GGA-PBEsol predicts that ordered LiTa0.5Nb0.5O3 (R-3) has a compression modulus of 147 GPa.
Experiment gives AgBr (Fm-3m) a bulk modulus of 37.77 GPa (isothermal). PET-OMAD-S (machine-learned potential) predicts that rock-salt AgBr has a compression modulus of 51 GPa.
GGA-PBEsol gives Hf2PtNiSn2 (R3m) a compression modulus of 147 GPa.
SevenNet-0 (machine-learned potential) predicts that Ag2Al5 (R-3m) has a compression modulus of 86 GPa.
PET-OMAD-S (machine-learned potential) predicts that ordered InSb0.5As0.25P0.25 (P-42m) has a compression modulus of 48 GPa.
MACE-MPA-0 (machine-learned potential) predicts that ordered Mg0.5Cd0.25Zn0.25O (P3m1) has a compression modulus of 104 GPa.
Experiment gives CrTaO4 (alloy, P42/mnm) a bulk modulus of 181 GPa. PET-OMat-S (machine-learned potential) predicts that CrTaO4 (Cmmm) has a compression modulus of 205 GPa.
PET-OMAD-S (machine-learned potential) gives ordered Ta0.5Nb0.5Ga3 (C2/m) a compression modulus of 128 GPa.
PET-OMat-S (machine-learned potential) gives Pt5Au3Ag2 (P1) a compression modulus of 168 GPa.
PET-OMat-S (machine-learned potential) gives BaSrSbVO6 (Pm) (remark: doubtful: it relaxed to a cell whose proportions differ from the given one's by over 8%) a compression modulus of 62 GPa.
SevenNet-l3i5 (machine-learned potential) gives ordered Mg0.25Cd0.25Zn0.5O (Pm) a compression modulus of 116 GPa.
PET-OMat-S (machine-learned potential) predicts that ordered W0.5Mo0.5GeSi (C2/m) has a compression modulus of 182 GPa.
r²SCAN predicts that Sn5Si3 (P-43m) has a compression modulus of 57 GPa.
optB88-vdW predicts that Ge4Te3Se (R3m) has a compression modulus of 36 GPa.
MACE-MPA-0 (machine-learned potential) predicts that Nb4CNS2 (P-3m1) has a compression modulus of 167 GPa.
PET-OMAD-S+D3(BJ) (machine-learned potential) predicts that SnPtS3Se (Pm) has a compression modulus of 60 GPa.
SevenNet-l3i5+D3(BJ) (machine-learned potential) gives BiSbSeTe2 (R3m) a compression modulus of 35 GPa.
GGA-PBEsol gives CsCl-type LiMg a compression modulus of 26 GPa.
SevenNet-l3i5 (machine-learned potential) gives Ag8OF3 (P-3m1) a compression modulus of 84 GPa.
MACE-MPA-0 (machine-learned potential) gives ordered W0.5Mo0.5Si2 (I41/amd) a compression modulus of 277 GPa.
SevenNet-l3i5 (machine-learned potential) gives ordered TaAs0.5P0.5 (P-6m2) a compression modulus of 149 GPa.
GGA-PBEsol gives Ca3La3Pb2 (R-3m) a compression modulus of 36 GPa.
PET-MAD-S 1.6 (machine-learned potential) gives ordered Sb2Se0.5Te2.5 (C2/m) a compression modulus of 23 GPa.
PET-OMAD-S (machine-learned potential) gives ordered SrTe0.5Se0.5 (P4/mmm) a compression modulus of 36 GPa.
GGA-PBE predicts that ordered AgBr0.5Cl0.5 (P4/mmm) has a compression modulus of 40 GPa.
SevenNet-l3i5 (machine-learned potential) predicts that Sc5InN6 (C2/m) has a compression modulus of 190 GPa.
GGA-PBEsol gives SrCaOsH6 (F-43m) a compression modulus of 58 GPa.
MACE-MPA-0 (machine-learned potential) predicts that ordered MgSn0.5Si0.5N2 (I-4) has a compression modulus of 140 GPa.
PET-MAD-S 1.6 (machine-learned potential) gives Hf4PtCd (C2/m) a compression modulus of 120 GPa.
EAM (force field) gives Co5Pd2 (R-3m) a compression modulus of 177 GPa.
Experiment gives CdS (wurtzite, P63mc) a bulk modulus of 62.6 GPa. PET-OMat-S (machine-learned potential) gives zinc-blende CdS a compression modulus of 54 GPa.
r²SCAN gives CdAsP (I212121) a compression modulus of 48 GPa.